Simulation summary

As2 Ge3 Zn1 (I-4m2) by rev-vdW-DF2 => density ρ 5.15 g/cm^3, energy relative to competing phases 22 meV atom⁻¹, DOS at EF 0.06 per eV per atom
Au1 Ta1 Te4 Tl2 (I-42m) by r2SCAN+rVV10 => average volume per atom 31.1 A^3/atom
Np3Rh3Ga8 (Imm2), temperature: 1200 by PET-OMat, by classical dynamics at 300 K => coefficient of linear thermal expansion (CLTE) at 300 K from MD simulations using a universal machine-learning potential 17.8 10⁻⁶/K
Cr1 F5 Fr1 Ra1 (I4/mmm) by r2SCAN+U+rVV10 => average volume per atom 19.1 A^3/atom
Ag2 Hg1 Ra1 Sb2 (P21/m) by r2SCAN+rVV10 => average volume per atom 28.2 A^3/atom
Bi1 Cs2 F6 In1 (Fm-3m) by DFT (r2SCAN) => formation energy from the elements -2.57 eV/atom
Co1 Ni1 O2 (P4/mmm) by r2SCAN+U => magnetization M 0.00 μB/atom
Cs1 F6 Ti1 V1 (Imma), element: V by PBEsol+U+V (U and V by linear response) => maximum local magnetic moment (PBEsol+U+V) 2.23 μ_B
Hf3Ni2Ru2Si4 (Imm2) by DFT (r2SCAN) => magnetization M 0.00 μB/atom
Al1 Tc1 Ti2 (Fm-3m) by DFT (r2SCAN) => magnetization M 0.00 μB/atom
As1 Au1 Ba1 Eu1 (F-43m) by DFT-PBE => density ρ 7.98 g/cm^3, energy relative to competing phases 90 meV atom⁻¹, cohesion energy 3.41 eV/atom, DOS at EF 0.13 per eV per atom
K2 O11 P4 (C2) by DFT-PBEsol => magnetization M 0.00 μB/atom
Ga1 H2 Rb1 (Pnma) by DFT (r2SCAN) => average volume per atom 20.0 A^3/atom; vs lab value: volume 19.94 Å³/atom (298 K, diffraction)
Ca1 Cu1 O2 (Cmcm) by DFT-PBEsol => computed electronic band gap 0.22 eV; vs lab value: Ca1 Cu1 O2 (P4/mmm): band gap 1.5 eV
Cs1 Fe1 O2 (Fd-3m) by r2SCAN+U+rVV10 => highest magnetic moment on any atom 3.63 μ_B, magnetisation μ0M 0.00 T, E(lowest non-FM order) − E(FM) -411 meV per magnetic atom; vs lab value: Cs1 Fe1 O2 (Pbca): ordered moment 3.9 μB (for Fe, neutron powder diffraction)
Sr2Hg2Te3F2 (I-4m2) by DFT (r2SCAN) => formation energy from the elements -1.92 eV/atom